{"compound": "SSeZn2", "space_group": "Pmn2_1", "method": "PBE", "lowest Γ-point phonon frequency excluding acoustic modes (imaginary reported as negative) [cm^-1]": 62.70}
{"compound": "h-BN", "space_group": "P6_3/mmc", "system": "(0001) in-plane biaxial strain of -1.2%", "method": "rev-vdW-DF2", "volume per atom [A^3/atom]": 9, "experiment": "unstrained BN (P63/mmc): volume 9.04 Å³/atom (diffraction)"}
{"compound": "Ga4In4S3Se5", "space_group": "P3m1", "method": "PBE+D3(BJ)", "effective mass of electrons [mₑ]": 0.12}
{"compound": "N5TaTi2VZr", "space_group": "Imm2", "system": "-1.5% uniaxial deformation along [001]", "method": "SevenNet-0 (machine-learned potential)", "E_strain [meV per atom]": 1.469, "stress along the uniaxial loading direction (positive for tension) [GPa]": -3.081}
{"compound": "GaN2Sc", "space_group": "R-3m", "method": "r2SCAN+rVV10", "effective mass of electrons [mₑ]": 0.52}
{"compound": "GeMg2O6Si", "space_group": "R3", "method": "SevenNet-l3i5 (machine-learned potential)", "VRH shear modulus G [GPa]": 101.3, "VRH-averaged elastic modulus E [GPa]": 254.7, "C11 [GPa]": 358.7, "C12 [GPa]": 131.7, "C13 [GPa]": 75.33, "C33 [GPa]": 306.3}
{"compound": "In2N3Y", "space_group": "P-3m1", "method": "LDA", "bulk modulus B [GPa]": 186}
{"compound": "Al8P7Sb", "space_group": "R3m", "method": "PBE", "DOS near EF (about ±0.4 eV) [states/eV per atom]": 0.044}
{"compound": "Nb2Se7TeW2", "space_group": "Cm", "system": "(100) in-plane biaxial strain of +1.5%", "method": "GFN1-xTB (tight binding)", "volume per atom [A^3/atom]": 19}
{"compound": "Cd2PI", "space_group": "R-3m", "method": "PBE", "volume per atom [A^3/atom]": 26}
{"compound": "FeSe", "system": "ultrathin sheet, biaxial strain ε∥ = +1.6%", "method": "PBE", "remark": "doubtful", "mean nearest-neighbour distance [Å]": 2.306, "thickness t measured between outermost atomic centres [Å]": 2.697, "d_min(Se–first shell) [Å]": 2.306, "distance from selenium to the furthest atom in its first coordination sphere [Å]": 2.306}
{"compound": "Cu2GaInSe4", "space_group": "I-4", "system": "(001) in-plane biaxial strain of +1.5%", "method": "CHGNet 0.3.0 (machine-learned potential)", "volume per atom [A^3/atom]": 24}
{"compound": "As2CdGe", "space_group": "Amm2", "system": "(001) in-plane biaxial strain of -1%", "method": "PBE", "distance from germanium to the furthest atom in its first coordination sphere [Å]": 2.698, "relative change in the (001) interplanar spacing [%]": 1.238}
{"compound": "Mn2SSe", "space_group": "R-3m", "method": "PBEsol", "computed energy band gap [eV]": 0.2}
{"compound": "PbCdO2", "space_group": "P4/mmm", "method": "r2SCAN", "electronic density of states at the Fermi level N(EF) [states/eV per atom]": 0.064}
{"compound": "Hg2SSe", "space_group": "P-4m2", "system": "+0.5% uniaxial deformation along [001]", "method": "Stillinger-Weber (force field)", "E_strain [meV per atom]": 0.091, "stress along the uniaxial loading direction (positive for tension) [GPa]": 0.220}
{"compound": "HINa2O", "space_group": "Pnma", "method": "PBE+D4", "remark": "doubtful", "directional harmonic mean hole mass ⟨1/mh*⟩⁻¹ [mₑ]": 2.829}
{"compound": "O5WZr", "space_group": "Pm", "system": "(001) in-plane biaxial strain of +1%", "method": "r2SCAN", "computed lowest direct band-gap energy E_dir [eV]": 1.334}
{"compound": "Ba3O9SnTi2", "space_group": "Cmmm", "system": "shear strain of +2.25% between the [010] and [100] directions", "method": "PBE+U", "remark": "doubtful", "directional harmonic mean hole mass ⟨1/mh*⟩⁻¹ [mₑ]": 1.171}
{"compound": "AuI", "space_group": "P63mc", "method": "r2SCAN", "remark": "doubtful: the gap is so narrow that the bands may be crossed or inverted", "computed lowest direct band-gap energy E_dir [eV]": 0.051}
{"compound": "As2SrV2", "space_group": "P-3m1", "method": "PBEsol", "E_form [eV per atom]": -0.6}
{"compound": "HP3-S2Si", "system": "biaxially strained by +1.6% in the (001) plane, cell otherwise fixed", "method": "GW (G₀W₀@PBE)", "computed lowest direct band-gap energy E_dir [eV]": 4.834}
{"compound": "NiPt", "space_group": "P4/nmm", "method": "PBE", "Drude ħω_p (c-axis component) [eV]": 5.511, "ρ × λ (directional average) [10⁻¹⁶ Ω m²]": 6.065, "(ρλ)_ab [10⁻¹⁶ Ω m²]": 5.644, "out-of-plane (c-axis) ρλ product [10⁻¹⁶ Ω m²]": 7.129}
{"compound": "ZrSiCSn", "space_group": "P3m1", "method": "r2SCAN", "E_form [eV per atom]": 0.5}